Calculated properties

CoNiGeSi₃ (R3m, no. 160) by HSE12+SOC -> D(E) averaged from about 0.2 eV below to about 0.2 eV above EF 0.140 states/eV per atom
2H-GaAs by r2SCAN+D4 -> V/N 22.5 A^3/atom [lab value: GaAs (F-43m): volume = 22.59 Å³/atom (diffraction)]
Mn2C (Pnnm), spins 90° spiral by PBEsol -> D(E) averaged from about 0.4 eV below to about 0.4 eV above EF 1.330 states/eV per atom, largest local magnetic moment (spin contribution) 0.000 μ_B, energy relative to the solution from a ferromagnetic initial guess 6.147 meV per Mn atom
ScSeS (P-1, no. 2) by r2SCAN -> calculated minimum direct band gap 1.309 eV